{"compound": "YZnPO", "space_group": "R-3m", "method": "r2SCAN", "mass per unit volume [g/cm3]": 5.09, "energy above the lowest-energy combination of other phases [meV atom⁻¹]": -39, "energy of cohesion [eV atom⁻¹]": 5.04}
{"compound": "BeICl", "space_group": "Pbam", "method": "HSE06", "computed direct band gap [eV]": 5.91}
{"compound": "Rb2Sn2O3", "space_group": "R-3m", "method": "HSE06", "remark": "without LO-TO splitting", "highest Γ-point phonon frequency [cm^-1]": 696}
{"compound": "Zr2N2Se", "space_group": "P-3m1", "method": "r²SCAN+rVV10", "computed band gap E_g [eV]": 0.64}
{"compound": "Pt2Au3Al10", "space_group": "Immm", "method": "r2SCAN", "transparency bandwidth above the lowest plasmon energy [eV]": 0.00, "spectral width of the hyperbolic region [eV]": 0.00, "CIELAB chroma": 64, "L* value": 91, "a* value": -10, "CIELAB yellow-blue coordinate b*": 63}
{"compound": "NbP4", "space_group": "C2/c", "method": "PBEsol, quasi-harmonic to first order", "average linear thermal expansion coefficient at 300 K (PBEsol) [10⁻⁶/K]": 5.2, "average α_L (PBEsol, 300–1000 K) [10⁻⁶/K]": 6.2, "Grüneisen γ (PBEsol, 300 K)": 0.94, "thermal pressure coefficient αK_T at 300 K (PBEsol) [MPa/K]": 1.94}
{"compound": "matlockite (PbClF)", "space_group": "P4/nmm", "method": "HSE06", "remark": "without LO-TO splitting", "highest Γ-point phonon frequency [cm^-1]": 288}
{"compound": "NaAgIn4Bi", "space_group": "P4/mmm", "method": "r²SCAN+rVV10", "mass per unit volume [g/cm3]": 7.40, "energy above the lowest-energy combination of other phases [meV atom⁻¹]": 42, "energy of cohesion [eV atom⁻¹]": 2.60, "density of states at the Fermi level [per eV per atom]": 0.38}
{"compound": "TlAuZrTe3", "space_group": "Cmc21", "method": "r2SCAN", "mass per unit volume [g/cm3]": 7.99, "energy above the lowest-energy combination of other phases [meV atom⁻¹]": 20, "energy of cohesion [eV atom⁻¹]": 3.65}
{"compound": "Zr3HgN", "space_group": "Pm-3m", "method": "PBEsol", "resistivity of a square wire of width 8 nm at 300 K [μΩ cm]": 74.8}
{"compound": "Li2AuAl", "space_group": "F-43m", "method": "r2SCAN", "heat of formation [eV atom⁻¹]": -0.52}
{"compound": "Be7SiN6", "space_group": "Pmn21", "method": "PBEsol", "electronic dielectric constant": 4.71, "lowest optical phonon frequency at Γ [cm^-1]": 152, "maximum phonon frequency ω_max at Γ (with NAC) [cm^-1]": 1099, "Reststrahlen band width (Re ε < 0) within 770–1250 cm⁻¹ [cm^-1]": 112}
{"compound": "RbBeF3", "space_group": "Cmc21", "method": "HSE06", "computed band gap E_g [eV]": 8.99}
{"compound": "PbTeO3", "space_group": "P21/m", "method": "HSE06", "computed band gap E_g [eV]": 2.95}
{"compound": "CuBe2BS4", "space_group": "I-4", "system": "temperature: 600, bands: hse06, carriers: holes, doping: 19", "method": "phonons at Γ and the response to a field (r²SCAN)", "static dielectric constant used in AMSET": 8.2, "effective polar-optical-phonon (POP) energy [meV]": 76}
{"compound": "SiO2", "space_group": "Cmc21", "method": "r²SCAN+rVV10", "heat of formation [eV atom⁻¹]": -3.02, "measured": "SiO2 (α): formation enthalpy = -910.7 kJ/mol (single crystal, 298.15 K, calorimetry)"}
{"compound": "Sr2Be5P7", "space_group": "P-4m2", "system": "element: Sr", "method": "r²SCAN, harmonic", "lowest Γ-point optical phonon frequency (r2SCAN, negative if imaginary) [cm^-1]": 42, "highest q = 0 phonon frequency from the analytic part of the r2SCAN dynamical matrix [cm^-1]": 582, "softest cell-doubling zone-boundary phonon in r2SCAN (imaginary frequencies given as negative) [cm^-1]": -40, "r²SCAN minimum phonon frequency (negative if imaginary, otherwise set to 0) [cm^-1]": -40, "highest phonon frequency calculated with r2SCAN [cm^-1]": 585}
{"compound": "BaLaCuS3", "space_group": "P21/m", "method": "r2SCAN", "remark": "without LO-TO splitting", "highest Γ-point phonon frequency [cm^-1]": 296}
{"compound": "theta-TaN", "space_group": "P-6m2", "method": "derived from r²SCAN and from harmonic phonons (PBEsol)", "C_V per unit volume at 298 K from PBEsol harmonic phonons [MJ/(m³·K)]": 2.85}
{"compound": "NbSbO4", "space_group": "Cc", "method": "r²SCAN+rVV10", "mass per unit volume [g/cm3]": 5.71, "energy above the lowest-energy combination of other phases [meV atom⁻¹]": 7, "energy of cohesion [eV atom⁻¹]": 5.84, "measured": "NbSbO4 (stibiocolumbite, Pna21): density = 5.68 g/cm³"}
{"compound": "LaSI", "space_group": "Pmmn", "method": "HSE06", "computed direct band gap [eV]": 3.81}
{"compound": "Cs3NaHBr5", "space_group": "P63/m", "method": "HSE06", "computed direct band gap [eV]": 5.50}
{"compound": "YbRhIn5", "space_group": "P4/mmm", "method": "phonons alone in PBEsol, at 300 K", "electron λ_mfp(300 K) [nm]": 13.8}
{"compound": "Hf4ZrS3", "space_group": "P-6m2", "method": "r2SCAN", "magnetization M [Bohr magnetons per atom]": 0.00}
{"compound": "Ca3P2", "space_group": "Pnma", "system": "start: r²SCAN", "method": "G0W0@r²SCAN", "G0W0-corrected r2SCAN minimum direct band gap [eV]": 2.33, "G₀W₀/r²SCAN gap difference E_g(direct) − E_g(fundamental) [eV]": 0.23}
{"compound": "MnB", "space_group": "Cmcm", "method": "r2SCAN", "highest magnetic moment on any atom [μB]": 2.16, "J_s [T]": 1.46, "magnitude of the spin polarisation P at the Fermi energy [%]": 8, "energy by which FM order is favored over the best competing order [meV per magnetic atom]": 5, "measured": "saturation moment per atom = 0.77 μB (10 K, vibrating-sample magnetometry)"}
{"compound": "scheelite-type ThGeO4", "method": "r²SCAN+rVV10", "magnetization M [Bohr magnetons per atom]": 0.00}
{"compound": "NaNiAs", "space_group": "P4/nmm", "method": "PBEsol", "mass per unit volume [g/cm3]": 4.92, "density of states at the Fermi level [per eV per atom]": 0.79}
{"compound": "ordered Cs0.5Li0.5Br", "space_group": "P4/nmm", "method": "DD-RSH-CAM with spin-orbit coupling", "computed band gap E_g [eV]": 7.36}
{"compound": "ThHg2", "space_group": "P63/mmc", "method": "r2SCAN", "mass per unit volume [g/cm3]": 13.55, "energy above the lowest-energy combination of other phases [meV atom⁻¹]": -57, "energy of cohesion [eV atom⁻¹]": 2.65, "density of states at the Fermi level [per eV per atom]": 0.26}
{"compound": "ThH2I2", "space_group": "P-3m1", "method": "HSE06", "computed direct band gap [eV]": 3.04}
{"compound": "Zr2PSe2", "space_group": "R-3m", "method": "r²SCAN+rVV10", "magnetization M [Bohr magnetons per atom]": 0.00}